DFT results

| compound | symmetry | case | theory | remark | result | observed |
|---|---|---|---|---|---|---|
| Al2B2N3P | Pmm2 | - | SCAN | doubtful: it includes the strain energy of another functional's geometry | ΔE_f -0.54 eV/atom | - |
| BaSrTiSnO6 | Pmmm | at 2.5 GPa | PET-OMat-S+D3(BJ) (machine-learned potential) | - | volume 13.0 Å³/atom | - |
| CdSnTe3 | R3m | +1.5% uniaxial strain along [1-100] | DFT-PBE | - | unit cell dimension a 4.437 Å; c-axis length 27.57 Å; crystal density 6.576 g/cm³; average nearest-neighbor distance ⟨d_NN⟩ 3.005 Å; min. Cd–1NN distance 2.921 Å; distance from cadmium to the furthest atom in its first coordination sphere 3.181 Å | - |
| WGe2 | I4/mmm | -0.5% biaxial strain in the (100) plane | CHGNet 0.3.0 (machine-learned potential) | - | elastic strain energy 0.388 meV/atom; direction-averaged in-plane stress σ_ip (positive for tension) -0.751 GPa | - |
| wurtzite MgS | P63mc | - | DFT-PBE | - | K_0 56 GPa | MgS (Fm-3m): bulk modulus = 78.9 GPa |
| rock-salt lead selenide | - | +1% biaxial strain in the (001) plane | revTPSS | - | elastic strain energy 2.470 meV/atom; direction-averaged in-plane stress σ_ip (positive for tension) 1.335 GPa | - |
| boron nitride (BN) | P-6m2 | - | r²SCANh | - | calculated lowest direct bandgap 5.801 eV | BN (hexagonal (layered), P63/mmc): smallest direct gap = 6.42 eV (film, 300 K, photocurrent excitation spectroscopy) |
| ordered Hf0.5Ti0.5O2 | C2/m | - | DFT (r2SCAN) | - | calculated lowest direct bandgap 3.876 eV | - |
| cubic perovskite CsCdF3 | Pm-3m | +3.6% shear strain between [001] and [110] | GW (G0W0 from PBE) | - | calculated band gap E_g 5.89 eV | - |
| Zn2GaSc3O8 | Cm | on the lattice of Zn2GaAl3O8 | DFT-PBEsol | - | average electron effective mass 0.44 m_e | - |
| GaAlBN3 | P3m1 | at 3 GPa | DFT (r2SCAN) | - | unit cell dimension a 2.955 Å; c-axis length 7.264 Å; crystal density 4.522 g/cm³; average nearest-neighbor distance ⟨d_NN⟩ 1.726 Å; min. B–1NN distance 1.509 Å; distance from boron to the furthest atom in its first coordination sphere 1.509 Å | - |
| KBiO2 | P4mm | - | revPBE+D3(BJ) | - | ΔE_f -1.21 eV/atom | - |
| TeCrO6 | Pm | - | DFT-PBE | - | calculated lowest direct bandgap 1.107 eV | - |
| marcasite-type FeP2 | Pnnm | - | GW (G0W0 from PBE) | - | calculated lowest direct bandgap 0.986 eV | - |
| BaTiPt4 | F-43m | - | DFT-PBEsol | doubtful | D(E) averaged from about 0.2 eV below to about 0.2 eV above E_F 0.826 states/eV per atom | - |
| tungsten vanadium sulfide (W3VS8) | Pmm2 | - | PBE+D3(BJ) | - | distance from vanadium to the furthest atom in its first coordination sphere 2.363 Å | - |
| yttrium aluminum nitride (YAlN2) | R-3m | - | DFT-PBE | - | static relative permittivity 36.9 | - |
| ordered Hf0.5Zr0.5Cl4 | P2 | +0.75% biaxial strain in the (001) plane | r²SCAN+D3(BJ) | - | elastic strain energy 0.097 meV/atom; direction-averaged in-plane stress σ_ip (positive for tension) 0.276 GPa | - |
| Pt2Bi2Te5 | P-3m1 | - | DFT (LDA) | without LO-TO splitting | highest-frequency Γ mode without LO–TO splitting 165 cm^-1 | - |
| Ga3PBi2 | Imm2 | - | DFT-PBEsol | - | crystal density 6.679 g/cm³; average nearest-neighbor distance ⟨d_NN⟩ 2.489 Å; unit cell dimension a 4.241 Å; cell length b 12.77 Å; c-axis length 6.041 Å; average Bi-site bond length (4 nearest neighbors) 2.719 Å | - |
| PbGePBi | R3m | - | DFT-PBE | - | ΔE_f 0.32 eV/atom | - |
| CsCl-type ZnY | - | - | PET-OMat-S (machine-learned potential) | - | volume 22.9 Å³/atom | volume = 22.56 Å³/atom (diffraction) |
| baddeleyite-type TaNO | - | - | HSE06@PBE | - | calculated lowest direct bandgap 3.533 eV | smallest direct gap = 2.67 eV (powder, optical) |
| Fe3OF5 | C2/m | - | PBE+U | - | magnetic moment per atom 0.11 μB per atom | - |
| ordered Cd0.5Hg0.5S | P-4m2 | +2% uniaxial strain along [110], other dimensions held | DFT-PBEsol | without LO-TO splitting | highest-frequency Γ mode without LO–TO splitting 270 cm^-1 | - |
| Ti3SiO8 | P2/m | -2.4% biaxial strain in the (001) plane | DFT-PBE | - | harmonic mean of the directional hole effective masses 3.634 m_e | - |
| GeBiInTe4 | - | two-dimensional crystal, -0.5% biaxial strain in its plane | PBE0 | doubtful: the k-points may have missed a band edge, or a crossing of bands | calculated band gap E_g 1.38 eV | - |
| Ti3Ta3C4Si2 | P3m1 | +1.5% biaxial strain in the (10-10) plane | SevenNet-0 (machine-learned potential) | - | elastic strain energy 5.197 meV/atom; direction-averaged in-plane stress σ_ip (positive for tension) 4.397 GPa | - |
| Al4Te2SeS | P3m1 | -1.5% biaxial strain in the (0001) plane | PBE+D3(BJ) | without LO-TO splitting | highest-frequency Γ mode without LO–TO splitting 458 cm^-1 | - |
| calcium cadmium bromide (CaCdBr4) | P2/m | - | LDA (VWN) | - | calculated band gap E_g 2.73 eV | - |
| fcc nickel | - | - | DFT-PBEsol | - | unit cell dimension a 3.464 Å; crystal density 9.383 g/cm³; average nearest-neighbor distance ⟨d_NN⟩ 2.449 Å | a = 3.52 Å (fcc, 298 K), density = 8.9 g/cm³ (fcc, 298 K) |
| chromium gallium aluminum carbide (Cr4GaAlC2) | P-6m2 | -0.5% biaxial strain in the (0001) plane | DFT-PBE | - | D(E) averaged from about 0.2 eV below to about 0.2 eV above E_F 0.831 states/eV per atom; elastic strain energy 0.598 meV/atom; direction-averaged in-plane stress σ_ip (positive for tension) -1.831 GPa | - |